* W4Nb3 in R3, neutral tungsten monovacancy (V_W) (site 2 of 2), 35-site supercell: HSE06 density of electronic states g(E) within roughly 0.4 eV on either side of the Fermi level 0.575 states/eV per atom
* Mg2SnGe3O6 in Cm: r2SCANh median energy of optical excitations 6.402 eV
* Ni3CoY2As4 in C222, substitutional antimony on the arsenic site (Sb_As) (site 3 of 3), 1 of 12 replaced: PBEsol (remark: doubtful: it relaxed to a cell whose proportions differ from the given one's by over 8%) density of electronic states g(E) within roughly 0.4 eV on either side of the Fermi level 0.527 states/eV per atom, spin polarization around the Fermi energy -6.98 %, net spin magnetic moment per cell 0.661 μ_B, maximum atom-resolved spin moment 0.475 μ_B
* Cs2CO3 in P21/c, substitutional phosphorus on the oxygen site (P_O) (site 1 of 3), 1 of 12 replaced: DD-r2SCANH (remark: doubtful) calculated widest gap in the density of states around EF 4.113 eV
* MnBaN3 in Cmcm: HSE03 calculated band gap 0.0 eV
* Mn5Si3-type Zr5Si3 in P63/mcm, Ru substituting for Zr (8-fold site), 5% Ru: HISS density of electronic states g(E) within roughly 0.4 eV on either side of the Fermi level 0.409 states/eV per atom
* SnAg2SeTe2 in Cmc21: LDA calculated band gap 0.0 eV
* Y10In3Sn3 in P-62m, Bi substituting for Sn, 1 in 6: HSE06 density of electronic states g(E) within roughly 0.4 eV on either side of the Fermi level 0.495 states/eV per atom
* PdScLa2O6 in C2/m, substitutional sulfur on the oxygen site (S_O) (4-fold site), 1 of 18 replaced: PBEsol substitution energy E_sub 2.7 eV
* Co2Ge3O8 in C2/m, substitutional aluminum on the germanium site (Al_Ge) (site 2 of 2), 1 of 6 replaced: optPBE-vdW calculated widest gap in the density of states around EF 0.291 eV, calculated energy separation between the highest filled and lowest empty states 0.000 eV
* Mg5Ag2Zn in Pbam, neutral Mg vacancy (next to 4 Ag, 8 Mg and 2 Zn), 32-atom cell: r2SCAN+rVV10 density of electronic states g(E) within roughly 0.4 eV on either side of the Fermi level 0.284 states/eV per atom
* LTO CuLa2O4, substitutional hafnium on the copper site (Hf_Cu), 1 of 4 replaced: BLYP density of electronic states g(E) within roughly 0.4 eV on either side of the Fermi level 0.105 states/eV per atom
* Al2CS in P-4m2, Hg substituting for Al, 1 in 16: r2SCAN substitution energy E_sub 3.9 eV
* Cu8Cr(100) slab in I4/mmm, 7.6 Å thin film: r2SCAN+rVV10 (remark: doubtful: the result may have an error that comes from the set-up or the analysis) maximum atom-resolved spin moment 3.495 μ_B
* SnNb4C2P in P-6m2, substitutional aluminum on the tin site (Al_Sn), 1 of 4 replaced: r2SCAN density of electronic states g(E) within roughly 0.4 eV on either side of the Fermi level 0.410 states/eV per atom
* 1T-TaS2 in P-3m1: rev-vdW-DF2 atomic volume 19 Å³ per atom [experiment: TaS2 (Fmm2): volume = 35.06 Å³/atom (diffraction)]
* Ba2PN3(110) slab in Cmcm, 10.9 Å thin film: vdW-DF-cx ionization potential (IP) 2.5 eV
* Rb in I4/mmm: r2SCAN+SOC density of electronic states g(E) within roughly 0.2 eV on either side of the Fermi level 0.827 states/eV per atom, Fermi velocity averaged over the Fermi surface 8.175 10⁵ m/s
* Zn2Ag6Au, slab cut parallel to the (110) plane, roughly 11 angstroms thick, using the ordered phase's crystallographic axes: HSE06 calculated band gap 0.0 eV
* Ge2SeTe, Br substituting for Se in a sheet, under +0.75% of biaxial strain in its plane, 25% Br: PBEsol distance between the outermost atomic planes 2.859 Å, ⟨dNN⟩ (dopant site, 3-fold coordination) 3.007 Å, change in the in-plane area per atom 0.000 %
* SnNi2O4 in Fd-3m: r2SCAN direction-averaged hole mass mh (harmonic mean) 2.024 m0, isotropic shear modulus μ (Hill approximation) 58.58 GPa, modulus of elasticity (Hill average) 159.2 GPa, elastic constant C11 235.7 GPa, elastic constant C12 164.0 GPa, elastic constant C44 81.39 GPa
* ordered CsRhSe0.5S1.5 in Cm: MACE-MPA-0 (machine-learned potential) ΔHf -0.7 eV/atom
* PtSbAs in P213, (001) surface, 6.2 Å film: r2SCAN calculated minimum vertical band gap 0.440 eV
* YIrPtSi2 in P4/nmm, (100) surface, 8.2 Å film: optB88-vdW calculated band gap 0.0 eV
* CaZnPtGe2 in I-4m2, (100) surface, 6.2 Å film: r2SCAN+SOC specific surface energy 1.0 J/m2
* Al3NiCu in Cmcm: MACE-MPA-0 (machine-learned potential) atomic volume 13 Å³ per atom
* La4Si3 in I-43d, Ca substituting for La, 12.5% Ca: WC density of electronic states g(E) within roughly 0.4 eV on either side of the Fermi level 0.738 states/eV per atom
* Al2Au, slab cut parallel to the (311) plane, with a thickness of about 13 Å: HSE06 WF 4.6 eV
* Np2Na6O7N in Cmmm, near configuration: HSE06 (remark: doubtful) calculated widest gap in the density of states around EF 1.206 eV
* MgPt4Pd4 in I4/mmm, (100) surface, 8.3 Å film: r2SCAN density of electronic states g(E) within roughly 0.2 eV on either side of the Fermi level 1.448 states/eV per atom
* Sn2VTi2S10 in C2/m, 2D sheet, 2 monolayers: r2SCAN maximum atom-resolved spin moment 1.048 μ_B
* CuPd2Ca2 in Immm: PET-OMAD-S (machine-learned potential) min. optical phonon freq. at Γ (imag. as negative) 81.33 1/cm